Calculated properties

LDA run on barium strontium zirconium oxide BaSrZr₂O₆ (#25) finished: effective mass of electrons = 0.50 m₀
LDA run on PbO, sheet, -1% biaxial strain in its plane finished: electron affinity χ = 2.26 eV
PET-MAD-S 1.6 (machine-learned potential) run on lithium indium oxide LiInO₂ (#141), at 5 GPa finished: volume per atom = 10.4 Å3/atom
SevenNet-0 (machine-learned potential) run on TaSiC₂ (#156) finished: E_f = -0.13 eV atom⁻¹
LAK run on B20 CoSi finished: volume per atom = 10.7 Å3/atom
PBE run on C15 ZrW₂, +1.5% (001) biaxial strain finished: D_calc = 13.43 g/cc, mean nearest-neighbour (NN) spacing = 2.849 Å, shortest W–X distance (X in the first shell) = 2.704 Å, longest W bond length in the first coordination shell = 2.745 Å, out-of-plane strain ε⊥ for the (001) orientation = -1.546 % [expt.: unstrained ZrW2 (Cu2Mg type, Fd-3m): density = 14.31 g/cm³]
MACE-MPA-0 (machine-learned potential) run on copper cobalt oxide CuCo₅O₆ (#156), at 8 GPa finished: volume per atom = 11.6 Å3/atom
rSCAN run on intermetallic NbAl₅ (#182) (remark: doubtful) finished: D(E) averaged from about 0.4 eV below to about 0.4 eV above EF = 0.462 states/eV per atom
PBE run on NiCo₂As₂Cl₂ (#8) finished: D(E) averaged from about 0.4 eV below to about 0.4 eV above EF = 0.679 states/eV per atom
PBE+D3(BJ) run on PbSrGe₂O₆ (#123) finished: bulk elastic modulus = 152 GPa
HSE06 run on GeSi₂O₆ (#21), -2.25% (001) biaxial strain finished: calculated minimum direct band gap = 6.555 eV
PBE+D3(BJ) run on In₄Te₂SeS (#156), ordered P3m1 structure with 25% unlike-atom pairs finished: volume per atom = 31.6 Å3/atom
PBE run on Ca₂PI (#166) finished: unit-cell edge length a = 4.310 Å, length of lattice vector c = 22.45 Å, D_calc = 3.284 g/cc, mean nearest-neighbour (NN) spacing = 2.997 Å, shortest Ca–X distance (X in the first shell) = 2.859 Å, longest Ca bond length in the first coordination shell = 2.859 Å [expt.: a = 4.31 Å]
PBE run on tin oxide Sn₂O (#164) finished: bulk resistivity × MFP, basal plane = 7.879 10⁻¹⁶ Ω m², bulk resistivity × MFP, c direction = 12.26 10⁻¹⁶ Ω m²
SevenNet-l3i5 (machine-learned potential) run on SnGe₄C (#5) finished: shear modulus (VRH average) = 11.96 GPa, E_VRH = 31.93 GPa
MACE-MPA-0 (machine-learned potential) run on bcc Fe finished: bulk elastic modulus = 204 GPa [expt.: bulk modulus = 172 GPa (polycrystal, 298 K)]
PBE run on GaB₁₂C₂ (#166) (remark: doubtful: it includes the strain energy of another functional's geometry) finished: E_f = 0.00 eV atom⁻¹
HSE06 run on GeBi₂Sb₂Te₇ (#164) (remark: doubtful: the step to a band edge, which was taken from another method's bands, may not hold here) finished: calculated bandgap = 0.49 eV
PBE+U run on EuBF₄Cl (#31) finished: total magnetic moment per atom = 1.00 μ_B/atom
r2SCAN run on lutetium niobium oxide LuNbO₄ (#115), at 4 GPa (remark: doubtful) finished: effective mass of electrons = 0.67 m₀
PBEsol run on zirconium tantalum carbide Zr₂Ta₅C₇ (#12), uniaxial [001] strain of -0.8% finished: unit-cell edge length a = 10.57 Å, unit-cell parameter b = 3.186 Å, length of lattice vector c = 9.460 Å, D_calc = 12.27 g/cc, mean nearest-neighbour (NN) spacing = 2.219 Å, shortest Zr–X distance (X in the first shell) = 2.251 Å
PET-MAD-S 1.6 (machine-learned potential) run on CsCl-type LuHg finished: volume per atom = 23.7 Å3/atom [expt.: volume = 23.46 Å³/atom (diffraction)]
LDA run on MgGeO₂ (#38), at 10 GPa finished: volume per atom = 10.4 Å3/atom
PBE run on vanadium cobalt silicide VCoSi (#62) finished: volume per atom = 12.0 Å3/atom [expt.: volume = 12.23 Å³/atom (293 K, diffraction)]
PBEsol run on indium aluminum phosphide InAlP₂ (#115), uniaxial [001] strain of +1% finished: calculated minimum direct band gap = 1.636 eV [expt.: Al0.5In0.5P (alloy, F-43m): smallest direct gap = 2.61 eV (film, 6e+17 carriers per cm³, p-type cladding layer in laser structure, photoreflectance)]
LDA run on hafnium titanium nitride HfTiN₂ (#123), strained +2.4% in shear between [100] and [001] finished: D(E) averaged from about 0.2 eV below to about 0.2 eV above EF = 0.381 states/eV per atom, average Fermi velocity = 7.774 10⁵ m/s, strain energy per atom = 2.482 meV atom⁻¹, shearing stress = 3.420 GPa
B3PW91 run on CdI2-type SnSe₂ finished: calculated minimum direct band gap = 1.845 eV [expt.: smallest direct gap = 1.62 eV (optical measurement)]
r2SCAN+rVV10 run on lithium manganese chloride Li₂MnCl₄ (#65), lattice fixed to that of Li₂CoCl₄ finished: maximum local spin moment = 4.381 Bohr magnetons
PBE run on intermetallic Fe₂PtNi₉ (#123), +3% (001) biaxial strain finished: D(E) averaged from about 0.4 eV below to about 0.4 eV above EF = 1.067 states/eV per atom, spin polarization around the Fermi energy = -53.10 %, maximum local spin moment = 2.845 Bohr magnetons
GFN1-xTB (tight binding) run on zirconium tungsten sulfide ZrWS₄ (#187), +2% equibiaxial strain in (0001), other strain components zero (remark: doubtful: it relaxed to a cell whose proportions differ from the given one's by over 8%) finished: D(E) averaged from about 0.2 eV below to about 0.2 eV above EF = 0.195 states/eV per atom, strain energy per atom = 9.218 meV atom⁻¹, average in-plane normal stress (+ tensile, − compressive) = 3.747 GPa
HSE06@PBE run on CsCdF₂I (#47), lattice fixed to that of CsPbF₂I finished: calculated minimum direct band gap = 2.765 eV
PET-OMat-S (machine-learned potential) run on tungsten molybdenum oxide WMoO₆ (#103), -2% (110) biaxial strain finished: strain energy per atom = 9.416 meV atom⁻¹, average in-plane normal stress (+ tensile, − compressive) = -5.947 GPa